DFT results

crystal  space group  case  functional  remark  result  measured
HfMo3O6  P-1  -  r2SCAN  -  max. atomic moment 0.10 μ_B; magnetization 0.01 T; magnitude of the spin polarization at the Fermi level 30 %; E(lowest non-FM order) − E(FM) 9 meV per magnetic atom  -
CoPdAu6  Fm-3m  -  PBEsol  -  heat of formation 0.10 eV per atom  -
Ca6Sn2O7F2  P-3, #147  -  r2SCAN  -  calculated band gap 3.09 eV  -
Mn2HgSn  C2/m, #12  (111)-oriented surface  r²SCAN+rVV10  -  E_surf 1.02 J m⁻²  -
Mg5Mo2O8  I4/mmm, #139  -  r²SCAN+U  -  heat of formation -2.55 eV per atom  -
In3As5O12  I-43m, #217  start: HSE06  G0W0@HSE06  -  minimum direct G0W0 band gap (HSE06 starting point) 4.77 eV; minimum direct gap minus fundamental gap (G0W0 on HSE06) 0.00 eV  -
CaMgV2O4  R-3m, #166  -  r²SCAN+U  -  atomic volume 10.6 Å³/atom  -
NiMnS2  P-6m2, #187  -  r²SCAN+rVV10  -  heat of formation -0.80 eV per atom  -
IrMo3O12  P1, #1  -  r²SCAN+U  -  heat of formation -1.54 eV per atom  -
cubic antiperovskite Mn3InN  -  -  r2SCAN  -  crystallographic density D_x 7.09 g/cm^3; E_hull (compound itself excluded from the hull) -21 meV per atom; cohesive energy E_c 3.71 eV per atom; density of states at the Fermi level 0.52 per eV per atom  -
LiBe4H4(BH4)5  I-4, #82  (101)-oriented surface  r2SCAN  -  E_surf 0.03 J m⁻²  -
IrSe2  P-3m1, #164  treated as non-magnetic  r²SCAN+rVV10  -  atomic volume 21.5 Å³/atom  IrSe2 (Pnma): volume = 19.35 Å³/atom (diffraction)
KFe2Ge3O8(OH)3  P63/m, #176  (11-22)-oriented surface  r²SCAN+U  -  E_surf 1.01 J m⁻²  -
CuVO4  P21/m  -  r²SCAN+U  -  atomic volume 11.1 Å³/atom  -
BaSnRuO5  R-3m  -  r2SCAN  -  crystallographic density D_x 7.11 g/cm^3; E_hull (compound itself excluded from the hull) 54 meV per atom; cohesive energy E_c 5.16 eV per atom; density of states at the Fermi level 0.07 per eV per atom  -
Cr2GeO5  P-1  -  r²SCAN+U+rVV10  -  crystallographic density D_x 5.10 g/cm^3; E_hull (compound itself excluded from the hull) 13 meV per atom  -
ZrAu2AsP  P4/nmm, #129  -  r²SCAN+rVV10  -  net spin moment 0.00 μ_B/atom  -
ZrWO2N2  P21  -  r2SCAN  -  heat of formation -1.90 eV per atom  -
Y2Si3  Imm2, #44  -  r2SCAN  -  crystallographic density D_x 4.11 g/cm^3; cohesive energy E_c 5.12 eV per atom; density of states at the Fermi level 0.413 per eV per atom  -
Tl6Se2S  P31m, #157  -  HSE06+D3  -  calculated band gap 1.05 eV  -
CuGeC  P3, #143  -  r2SCAN  -  atomic volume 15.8 Å³/atom  -
Si4SO10  C2  -  r²SCAN+rVV10  -  crystallographic density D_x 2.23 g/cm^3; E_hull (compound itself excluded from the hull) 45 meV per atom; cohesive energy E_c 6.00 eV per atom  -
GaMo3O6  R-3, #148  -  r2SCAN  -  heat of formation -1.88 eV per atom  -
Y2Os2O7  Fd-3m  -  HSE06  the magnetic order is undecided  max. atomic moment 1.05 μ_B; magnetization 0.00 T; E(lowest non-FM order) − E(FM) -87.4 meV per magnetic atom  -